First-principles data

According to SevenNet-0 (machine-learned potential), LiBiO3 (space group R-3c) has a lowest optical phonon frequency at Γ (imaginary shown as negative) of -166.3 cm^-1.
At the r2SCAN meta-GGA level, a sheet of YTe2I2 shows a ⟨dNN⟩ of 2.875 Å, a z_max − z_min of the atomic positions of 4.267 Å, an a-axis lattice constant of 7.954 Å, a cell parameter along the b axis of 14.86 Å and an average Y-site bond length (8 nearest neighbors) of 3.169 Å.
According to DFT (PBEsol), Sr4HgCdGe2 (space group R-3m) (at 1 gigapascals) has an a-axis lattice constant of 5.415 Å, a unit-cell parameter c of 26.54 Å, a crystallographic density Dx of 5.979 g/cm³, a ⟨dNN⟩ of 3.305 Å, a shortest center-to-vertex distance in the Hg coordination polyhedron of 3.298 Å and a longest Hg–neighbour distance in the first coordination sphere of 3.309 Å.
At the AM05 level, Cd5SeTe4 (space group R3m) shows a theoretical direct band gap of 0.409 eV. In the lab, Cd5SeTe4 (alloy, F-43m) shows a band gap of 1.43 eV (photoluminescence).
According to PET-MAD-S 1.6 (machine-learned potential), MgCuSe2 (space group P3m1) has a bulk modulus B0 of 53 GPa.
According to rVV10, ThNi2 (space group P6/mmm) has a formation energy from the elements of -0.5 eV atom⁻¹.
At the PET-MAD-S 1.6+D3(BJ) (machine-learned potential) level, Bi3Te2Se (space group P3m1) ((0001) biaxial strain, ε = -1.6%) shows a cell volume per atom of 33 A^3/atom.
According to DFT-LDA, a sheet of CdSnO2 has a theoretical bandgap energy of 1.4 eV.